When orthorhombic As1 Bi1 Cu2 O6 (space group Pnma) is calculated with r2SCAN+U, the largest atomic magnetic moment is 0.70 Bohr magnetons, the saturation magnetisation μ_0M_s is 0.00 T and the min(E_non-FM) − E_FM is -23 meV per magnetic atom. When monoclinic Mg1 O3 Pd1 (space group C2/m) is calculated with r2SCAN+rVV10, the volume per atom is 11.2 Å3/atom. When rhombohedral Cu37 Ga9 Si6 (space group R3m) is calculated with PBEsol, the shear modulus is 62 GPa and the Young's modulus (Y) is 164 GPa. When Cs4Sr4(AsO3)3(BO3) (space group R3) is calculated with r2SCAN, the volume per atom is 21.9 Å3/atom. We ran HSE06 on tetragonal Al1 Ga1 Hf1 N4 Zn1 (space group I-4) and found that its volume per atom is 12.1 Å3/atom. When tetragonal In1 Rh1 Sc2 (space group P4/mmm) is calculated with r2SCAN, the bulk modulus is 94 GPa. When tetragonal Fe2 Ga3 N5 (space group I-4m2) (temperature: 300) is calculated with r2SCAN, the 4ph scattering rate Γ_4ph normalised by the total rate for heat-carrying modes at 300 K (BTE with r2SCAN force constants) is 7.1 % and the phonon MFP at 50% of cumulative κ_L at 300 K from the Boltzmann transport equation with r2SCAN is 191.3 nm. Experiment gives BiNbO4 (Pnna) a volume of 13.83 Å³/atom (diffraction). When BiNbO4 (space group Pnna) is calculated with HSE06, the volume per atom is 14.0 Å3/atom. We ran r2SCAN+rVV10 on cubic Ba3 Bi4 O12 (space group Im-3m) and found that its bulk modulus is 126 GPa. We ran vdW-DF3-opt2 on monoclinic Sc1 Se4 Te1 (space group C2/m) and found that its calculated band gap is 0.00 eV. When CuBO2 (space group R-3m) is calculated with r2SCAN+U, the volume per atom is 7.5 Å3/atom. When monoclinic B3 Cu1 S3 Se1 (space group C2/m) is calculated with r2SCAN, the shear modulus is 55 GPa and the Young's modulus (Y) is 133 GPa.